Calculated properties

Formula	Symmetry	System	Theory	Remark	Result	experiment
CrPd2Ag	P4/mmm	-	PET-OMat-S (machine-learned potential)	-	elastic constant C44 89.06 GPa; Poisson's ratio (Hill average) 0.305; longitudinal speed of sound in a polycrystal 4.495 km/s; transverse speed of sound in a polycrystal 2.381 km/s; elastic Debye temperature 316.9 K	-
Cd7HgSe7Te	P3m1	-	PET-OMat-S (machine-learned potential)	without LO-TO splitting	highest zone-center phonon frequency 183 cm⁻¹	-
C7H3ClN2O2	P-1	-	HSE06+D3	-	volume 12.7 Å³ per atom	volume 12.91 Å³/atom (294 K, diffraction)
WNb5Al2	P-4m2	-	HSE06 hybrid DFT	-	computed band gap 0.00 eV	-
NpF3	P63/m	-	HSE06 hybrid DFT	-	largest spin moment on one atom 3.522 μB	-
Pb4SbAsBr2	I-4m2	+4.5% biaxial strain parallel to (001), zero out-of-plane strain	HSE06 hybrid DFT	-	computed band gap 0.20 eV	-
Cd3HgTe4	Pmm2	-	GW (G₀W₀@HSE06)	-	computed smallest direct gap 1.171 eV	Cd0.75Hg0.25Te (alloy, F-43m): optical gap 1.03 eV (film, electrodeposited, annealed at 300 C, optical absorption)
In5AlN3As3	P3m1	using the In5AlN3P3 cell parameters	DFT (PBEsol)	-	density of states within about 0.4 eV of the Fermi level 0.100 states/eV per atom	-
MnP-type MoAs	-	-	r²SCAN+rVV10	-	density of states within about 0.2 eV of the Fermi level 0.528 states/eV per atom	-
TiNb3Co2Si4	C2	-	PET-OMat-S (machine-learned potential)	-	volume 14.2 Å³ per atom	-
HfTiCu	P4/nmm	+0.75% biaxial strain parallel to (110)	r2SCAN meta-GGA	-	computed band gap 0.00 eV	-
HfSnPt2S8	P2/m	+2% biaxial strain in the (001) plane	DFT-LDA	-	computed band gap 0.00 eV	-
KZnCoH6	P312	at a pressure of 10 GPa	r2SCAN meta-GGA	-	mean electron effective mass 1.23 electron masses	-
K2Sn2O5	C2/m	-	DFT-LDA	-	mean electron effective mass 0.32 electron masses	-
La2Hf2O5Se2	I4/mmm	-0.75% biaxial strain parallel to (001)	SevenNet-0 (machine-learned potential)	-	volume 18.5 Å³ per atom	-
V2PdAuS4	P-3m1	-	MGGAC	-	density of states within about 0.4 eV of the Fermi level 0.394 states/eV per atom	-
AgNiF4	P21/c	spins parallel	BEEF-vdW	-	net magnetic moment 0.18 μB per atom	-
Mn4Co8Pb3Si	R-3m	-	DFT (PBEsol)	-	volume 12.9 Å³ per atom	-
Sr2IrRhZn4	Amm2	-	DFT (PBEsol)	-	volume 20.7 Å³ per atom	-
Co5Ga4Al	P4/mmm	-0.75% axial strain in the [110] direction	r2SCAN meta-GGA	-	energy relative to the unstrained cell 0.577 meV/atom; uniaxial stress, positive in tension -2.077 GPa	-
BaFeSbO6	P312	ferromagnetic	r2SCAN meta-GGA	-	formation energy -1.92 eV per atom	-
Ca2RuSbO6	C2/m	-	r2SCAN meta-GGA	-	computed band gap 0.16 eV	-
Rb2CaBr4	I4/mmm	-	DFT (PBEsol)	-	volume 38.1 Å³ per atom	-
Nb3SnTe6	P6322	-	MACE-MPA-0 (machine-learned potential)	-	shear modulus (Hill average) 20.95 GPa; Young's modulus (Hill average) 52.15 GPa; elastic constant C11 83.17 GPa; elastic constant C12 19.13 GPa; elastic constant C13 20.06 GPa; elastic constant C33 39.55 GPa	-